Within LDA, monoclinic C4H8N2O3 (space group P21, no. 4) is found to have a theoretical E_g of 4.2 eV. When C4H8N2O3 (P21) is measured, the optical gap is 4.95 eV (powder, 300 K, optical absorption onset).

monoclinic GaHg2NaSe3S (space group Cm, no. 8) (constrained to the AgHg2GaSe3S lattice) was studied in r²SCAN, where its theoretical E_g equals 0.9 eV.

Within SOGGA, hexagonal ScYLa2O6 (space group P-6m2, no. 187) is found to have a theoretical E_g of 1.6 eV.

Within r2SCAN+rVV10, monoclinic AlB3N3As (space group Pm, no. 6) is found to have a theoretical E_g of 0.0 eV.